Computed values

rubidium hexaiodostannate(IV) (space group P4/mnc, No. 128)
functional: r2SCAN
volume: 44 Å³ per atom
measured: Rb2SnI6 (Fm-3m): volume 43.36 Å³/atom (diffraction)

EuZn2As2 (space group P-3m1, No. 164)
functional: r2SCAN
shear modulus: 37.8 GPa
Young's modulus: 95 GPa

ScCu4Be (space group P63mc, No. 186)
functional: r2SCAN
volume: 12 Å³ per atom

Hf2(CN2)N2 (space group P-3m1, No. 164)
functional: r²SCAN+rVV10
energy above competing phases: -35 meV/atom

Na4CuNi3O8 (space group C2/m, No. 12)
functional: r²SCAN+U
theoretical least direct gap: 0.84 eV

BaVN2Br (space group C2221)
functional: r²SCAN+rVV10
bulk modulus: 60 GPa

Be2ScF7 (space group C2/m)
functional: r2SCAN
energy of formation: -3.8 eV per atom

NaGeBr3 (space group Cc)
functional: r²SCAN+rVV10
volume: 28 Å³ per atom

NaVTeO6 (space group Ima2, No. 46)
functional: r2SCAN
energy of formation: -1.8 eV per atom

CaThF6 (space group P-6, No. 174)
functional: r2SCAN
net moment: 0.0 μB per atom

PaCo3B2 (space group P6/mmm, No. 191)
functional: r2SCAN
volume: 11 Å³ per atom

strontium dibromide (space group C2/m, No. 12)
functional: r2SCAN
energy of formation: -2.4 eV per atom
measured: SrBr2 (P4/n): formation enthalpy -717.6 kJ/mol (298 K)

Rb2AgBiBr6 (space group Fm-3m, No. 225)
functional: r2SCAN
density: 4.47 g/cm³
energy above competing phases: 19 meV/atom
cohesive energy: 2.71 eV/atom

ZrGeTe4 (space group Cmc21, No. 36)
functional: r²SCAN+rVV10
shear modulus: 20 GPa
Young's modulus: 49 GPa

Li3MnScO3F2 (space group P3m1, No. 156)
functional: r²SCAN+U
largest atomic moment: 3.89 μB
magnetisation: 0.00 T
lead of parallel spins over the best other order: -208 meV per magnetic atom

Rb2Pt3Nb2O12 (space group C2/m, No. 12)
functional: r²SCAN+rVV10
energy of formation: -1.7 eV per atom

ThPt2Al2 (space group P4/nmm, No. 129)
functional: r2SCAN
volume: 19 Å³ per atom

Fe3W7N12 (space group C2/m)
functional: PBEsol
remark: the magnetic order is undecided
largest atomic moment: 2.70 μB
magnetisation: 0.51 T
size of the spin polarisation at Fermi level: 22 %

Li5MnN4 (space group I-42m, No. 121)
functional: r2SCAN
volume: 9 Å³ per atom

CuPuO2(OH)4·2H2O (space group P1, No. 1)
functional: r²SCAN+rVV10
largest atomic moment: 1.76 μB
magnetisation: 0.00 T
lead of parallel spins over the best other order: -2 meV per magnetic atom

YNbN2I2 (space group C2/m, No. 12)
functional: HSE06
theoretical band gap: 2.7 eV

TlLuO2 (space group R-3m, No. 166)
functional: HSE06
theoretical least direct gap: 2.19 eV

β-gallium sesquiselenide
functional: QSGW
theoretical band gap: 2.9 eV
measured: band gap 1.96 eV (β, 300 K, indirect, electroabsorption)

CuBe3 (space group P-4m2, No. 115)
functional: PBE
energy of formation: -0.1 eV per atom